{"compound": "AgIrW₂", "space_group": "Pmm2, orthorhombic", "method": "PBE", "cell volume per atom [Å3/atom]": 15.7}
{"compound": "clausthalite (PbSe)", "method": "PET-MAD-S 1.6 (machine-learned potential)", "G_H [GPa]": 22.05, "Young's modulus (Voigt–Reuss–Hill average) [GPa]": 57.24, "elastic modulus C11 [GPa]": 111.2, "elastic modulus C12 [GPa]": 15.26, "elastic modulus C44 [GPa]": 12.32, "ν_VRH": 0.298, "lab value": "shear modulus = 25.3 GPa (300 K, ultrasonic pulse-echo), Young's modulus = 64.8 GPa, C11 = 123.7 GPa (300 K), C12 = 19.8 GPa (rock salt, 195.8 K), C44 = 16.42 GPa (rock salt, 195.8 K), Poisson's ratio = 0.29 (rock salt, ultrasonic sound velocity)"}
{"compound": "RuNbN2", "space_group": "P3m1", "system": "at 3 GPa", "method": "PBE", "unit-cell edge length a [Å]": 3.267, "c-axis lattice parameter [Å]": 5.380, "density [g/cm^3]": 7.413, "average nearest-neighbour interatomic distance [Å]": 1.981, "shortest N–neighbor distance in the first coordination shell [Å]": 1.906, "maximum distance from N to its first-shell neighbors [Å]": 2.145}
{"compound": "Na₆AsBi", "space_group": "P6̄m2, hexagonal", "method": "PBEsol", "cell volume per atom [Å3/atom]": 27.6}
{"compound": "MnAl", "space_group": "Pm3̄m, cubic", "method": "SevenNet-l3i5 (machine-learned potential)", "remark": "doubtful: the cell is unstable against strain in DFT", "G_H [GPa]": 39.56, "Young's modulus (Voigt–Reuss–Hill average) [GPa]": 106.2, "elastic modulus C11 [GPa]": 126.4, "elastic modulus C12 [GPa]": 104.3, "elastic modulus C44 [GPa]": 85.82, "ν_VRH": 0.342}
{"compound": "Nb₂C", "space_group": "P3̄m1, trigonal", "system": "+1.6% biaxial strain in the (0001) plane", "method": "PBE", "remark": "without LO-TO splitting", "highest Γ-point phonon frequency [cm-1]": 584}
{"compound": "Ge₂PBr", "system": "sheet", "method": "LDA", "E_vac − E_VBM [eV]": 5.91}
{"compound": "corundum-type Ti2O3", "space_group": "R-3c", "method": "LDA", "cell volume per atom [Å3/atom]": 9.9, "lab value": "volume = 10.53 Å³/atom (diffraction)"}
{"compound": "B2NP", "space_group": "R3m", "system": "+2% biaxial strain in the (0001) plane", "method": "PBE", "ΔE vs. the undeformed cell [meV/atom]": 10.84, "average in-plane normal stress (+ tensile, − compressive) [GPa]": 9.415}
{"compound": "ordered WS₀.₅Se₁.₅", "system": "sheet", "method": "PW91", "remark": "doubtful", "E_vac − E_VBM [eV]": 5.11}
{"compound": "AlBP₂", "space_group": "P3̄m1, trigonal", "method": "PBE+D3(BJ)", "density of states within about 0.2 eV of the Fermi energy [states/eV per atom]": 0.315}
{"compound": "TaSbO5", "space_group": "P2/m", "system": "-2.4% biaxial strain in the (001) plane", "method": "PBEsol", "harmonic mean of the directional hole effective masses [m₀]": 1.565, "ΔE vs. the undeformed cell [meV/atom]": 21.48, "average in-plane normal stress (+ tensile, − compressive) [GPa]": -11.42}
{"compound": "InZnLu₆C₂", "space_group": "P4/mmm, tetragonal", "method": "PET-MAD-S 1.6 (machine-learned potential)", "elastic modulus C44 [GPa]": 63.95}
{"compound": "HfTi3N4", "space_group": "Cmmm", "system": "+3% biaxial strain in the (100) plane, other dimensions held", "method": "PBEsol", "density of states within about 0.2 eV of the Fermi energy [states/eV per atom]": 0.434, "ΔE vs. the undeformed cell [meV/atom]": 35.40, "average in-plane normal stress (+ tensile, − compressive) [GPa]": 18.14}
{"compound": "fluorite-type PtGa2", "space_group": "Fm-3m", "method": "PBEsol", "bulk modulus B [GPa]": 133}
{"compound": "ordered Cd₀.₂₅Zn₀.₇₅S₀.₂₅Se₀.₇₅", "space_group": "R3m, rhombohedral", "system": "-1% uniaxial strain along [1-100]", "method": "SevenNet-l3i5 (machine-learned potential)", "cell volume per atom [Å3/atom]": 24.2}